Computed values

| Compound | Space group | System | observed | Method | Remark | Result |
|---|---|---|---|---|---|---|
| Ge4H | - | sheet, with Cl for the outermost H | - | GGA-PBEsol | - | ionization potential (IP) 5.81 eV |
| Al₄CuPt | P4/mmm, tetragonal | - | - | GGA-PBEsol | - | volume per atom 16.4 A^3/atom |
| Ti₂HfWO₈ | P2, monoclinic | - | - | GGA-PBEsol | - | formation enthalpy -2.90 eV atom⁻¹ |
| C54-titanium disilicide | - | neutral B interstitial (Bᵢ), 36-site supercell, μ_Si at the Si-rich limit | - | MACE-MPA-0 (machine-learned potential) | - | formation energy E_f 0.65 eV |
| SnGa | I4̄m2, tetragonal | - | - | DFT-LDA | - | density of states within about 0.2 eV of the Fermi energy 0.530 states/eV per atom; mean Fermi speed 10.98 10⁵ m/s |
| Al₄CuCdO₈ | F4̄3m, cubic | - | - | GGA-PBE | - | total magnetic moment per atom 0.07 μ_B/atom |
| Hg₃Cd₃S₃Te₂Se | P31m, trigonal | - | - | RPBE | - | volume per atom 31.7 A^3/atom |
| Ca₂SrF₆ | I4/mmm, tetragonal | - | - | GGA-PBEsol | - | elastic stiffness c33 155.1 GPa; elastic stiffness c44 30.56 GPa |
| ordered Hf₀.₅Zr₀.₅O₂ | P2₁/c, monoclinic | (001) surface, slab thickness = 8.1 Å | - | GGA-PBEsol | - | ionization potential (IP) 6.47 eV |
| ordered SnS₁.₅Te₀.₅ | P3m1, trigonal | P incorporated on the Te sublattice (P(Te)), on 1 of 4 sublattice sites | - | PBE+D3(BJ) | - | density of states within about 0.4 eV of the Fermi energy 0.206 states/eV per atom |
| aluminum orthoniobate | Pbcn, orthorhombic | Hg incorporated on the Al sublattice (Hg(Al)), on 1 of 8 sublattice sites | - | GGA-PBEsol | - | calculated largest energy gap near the Fermi level 2.133 eV; calculated energy of the lowest unoccupied state relative to the highest occupied state 0.000 eV |
| GaInAl₂Sb₄ | P4̄2m, tetragonal | - | - | GGA-PBEsol | - | electron effective mass m* 0.12 mₑ |
| Al₃CuNiPt | R3m, rhombohedral | Ge incorporated on the Ni sublattice (Ge(Ni)), on 1 of 4 sublattice sites | - | optB86b-vdW | - | density of states within about 0.4 eV of the Fermi energy 0.439 states/eV per atom |
| β-gallium monoselenide | P6₃/mmc, hexagonal | nanosheet, 1-layer slab | - | r2SCAN+D3(BJ) | doubtful: it includes the strain energy of another functional's geometry | formation enthalpy -0.64 eV atom⁻¹ |
| chalcopyrite cadmium germanium diarsenide | I4̄2d, tetragonal | - | formation enthalpy -64.8 kJ/mol | DFT-LDA | - | formation enthalpy -0.06 eV atom⁻¹ |
| WTaO₄ | I4₁md, tetragonal | (110) surface, slab thickness = 7.4 Å | - | GGA-PBEsol | - | surface energy 1.50 J/m^2 |
| ilmenite-type potassium metaantimonate | - | (101̄1) surface, slab thickness = 13.6 Å | - | r2SCAN+D3(BJ) | - | calculated energy band gap 3.22 eV |
| CdSiS₃ | P3m1, trigonal | nanosheet, 2 ML | - | PBE+D3(BJ) | - | average distance from each atom to its closest neighbor 2.418 Å; distance between the outermost atomic planes 15.47 Å; average interlayer distance d 9.220 Å |
| θ-aluminum(III) oxide | C2/m, monoclinic | (100) surface, slab thickness = 17.4 Å | - | HSE06@PBE | - | ionization potential (IP) 8.22 eV |
| CoMnP | P6̄2m, hexagonal | - | - | GGA-PBE | - | lattice parameter a 5.844 Å; lattice parameter c 3.435 Å; D_calc 7.101 g/cm3; average distance from each atom to its closest neighbor 2.275 Å; mean bond length at the P site for 9-fold coordination 2.358 Å |
| ordered RhSi₀.₅Ge₀.₅ | Pmc2₁, orthorhombic | (010) surface, slab thickness = 6.4 Å | - | GGA-PBE | - | density of states within about 0.2 eV of the Fermi energy 0.400 states/eV per atom |
| LiAl | R-3m | Hg substituting for Al, under +2% of biaxial strain in the (111) plane, 1 in 16 | - | GGA-PBEsol | - | lattice parameter a 4.558 Å; lattice parameter c 10.97 Å; average of the 8 shortest interatomic distances from the doping site 2.757 Å; relative variation of the volume per atom 0.378 % |
| Zn₅S₂Se₂Te | I4̄m2, tetragonal | - | - | AM05 | - | lowest optical-branch frequency at the BZ center (negative for an imaginary mode) 41.20 1/cm |
| ReO3-type tungstia | - | neutral W monovacancy (V(W)), 32-site supercell, μ_W at the W-rich limit | - | DFT-LDA | - | formation energy E_f 19.60 eV |
| hafnium tritelluride | P2₁/m, monoclinic | - | a = 5.88, b = 3.9, c = 10.063 Å (monoclinic ZrSe3-type, 295 K, powder XRD, on the paper's own axes) | PBE+D3(BJ) | - | lattice parameter a 5.867 Å; lattice parameter b 3.828 Å; lattice parameter c 9.971 Å; D_calc 8.404 g/cm3; average distance from each atom to its closest neighbor 2.903 Å; angle between the a and c axes of the conventional cell 97.92 degrees |
| TiWNi2 | P4/mmm | (110) surface, 7.5 Å film | - | GGA-PBEsol | - | density of states within about 0.2 eV of the Fermi energy 1.184 states/eV per atom; maximum local spin moment 0.000 μ_B |
| silver subfluoride (Ag₂F) | P3̄m1, trigonal | (112̄0) surface, slab thickness = 5.9 Å | - | GGA-PBEsol | - | density of states within about 0.2 eV of the Fermi energy 0.174 states/eV per atom |
| ReW | Cmmm, orthorhombic | Mn incorporated on the W sublattice (Mn(W)), with 25% manganese | - | GGA-PBE | - | density of states within about 0.4 eV of the Fermi energy 0.824 states/eV per atom; spin polarization ratio near the Fermi energy 8.54 %; total magnetic moment per cell 2.588 μ_B; maximum local spin moment 2.534 μ_B |
| Hf4CN3 | Pm-3m | Zr substituting for Hf (next to 2 C and 4 N), 1 in 16 | - | r²SCAN | - | lattice parameter a 4.546 Å; average of the 6 shortest interatomic distances from the doping site 2.303 Å; relative variation of the volume per atom 0.331 % |
| In₃YN₄ | Pm3̄m, cubic | C incorporated on the N sublattice (C(N)) (next to 4 In and 2 Y), on 1 of 16 sublattice sites | - | r²SCAN | - | lattice parameter a 4.742 Å; average of the 6 shortest interatomic distances from the doping site 2.376 Å; relative variation of the volume per atom 0.629 % |
| α-silver aluminium oxide | - | - | AgAlO2 (P63/mmc): volume 11.09 Å³/atom (diffraction) | GGA-PBEsol | - | volume per atom 11.0 A^3/atom |
| NbGa3 | I4/mmm | (100) surface, 7.5 Å film | - | GGA-PBEsol | - | average distance from each atom to its closest neighbor 2.661 Å; extent of the slab's atomic coordinates along the surface normal 5.962 Å; min. internuclear distance 2.611 Å |